DFT results

Within PBEsol, CuTeF6 (Fm-3m) is found to have a calculated bandgap of 0.00 eV.
Within OFR2, C49 ZrSi2 (-1% biaxial strain in the (001) plane) is found to have a mean atomic volume of 16.3 Å³ per atom. Experiment gives unstrained ZrSi2 (Cmcm) a volume of 16.79 Å³/atom (diffraction).
MoPt (P4/mmm) was studied in r2SCAN, where its K_0 equals 296 GPa.
Sc4Se4TeS (C2/m) was studied in r²SCAN+rVV10, where its effective mass of electrons equals 0.46 m_0.
Ta2SiGe (Amm2) was studied in PBEsol, where its mean atomic volume equals 15.7 Å³ per atom.
CaScCu2Ge2 (P-3m1) was studied in HSE12, where its mean density of states in a window of roughly ±0.2 eV centred on E_F equals 0.307 states/eV per atom.
PSeCl (P3m1) (on the lattice of AsSeCl) was studied in HSE03, where its calculated bandgap equals 1.21 eV.
Within PBEsol, monoclinic InVO4 (C2/m) is found to have a mean atomic volume of 13.8 Å³ per atom. Measurements on InVO4 (Cmcm) find a volume of 13.53 Å³/atom (diffraction).
Pt5In (P-62m) (-1.6% biaxial strain in the (0001) plane) was studied in mBEEF, where its mean atomic volume equals 15.2 Å³ per atom.
Mg2Zn3S3Te2 (R3m) was studied in PBEsol, where its formation enthalpy equals -0.77 eV per atom.
BeHgCd2S4 (R3m) (on the lattice of BeHgZn2S4) was studied in HSE06, where its calculated direct gap E_g,dir equals 2.110 eV.
Within HSE06, PbO2 (I4/m) (-1.5% uniaxial strain along [110]) is found to have a calculated direct gap E_g,dir of 1.643 eV, a strain energy per atom of 0.616 meV per atom and a stress along the uniaxial loading direction (positive for tension) of -0.696 GPa.
ZrV3C4 (Pm-3m) (on the lattice of TaV3C4) was studied in HSE06, where its wavenumber of the lowest-lying optical phonon at the Brillouin zone centre (negative if imaginary) equals 213.0 cm^-1.
Ga3AlAs2Sb2 (R3m) was studied in HSE06, where its calculated direct gap E_g,dir equals 0.300 eV.
Within PBEsol, Ge2SeS2 (Cc) is found to have a transverse elastic wave velocity in the polycrystal of 1.293 km/s and a Debye temperature from elastic constants of 137.9 K.
Sc2OSeF2 (R-3m) was studied in r2SCAN, where its mean atomic volume equals 13.2 Å³ per atom.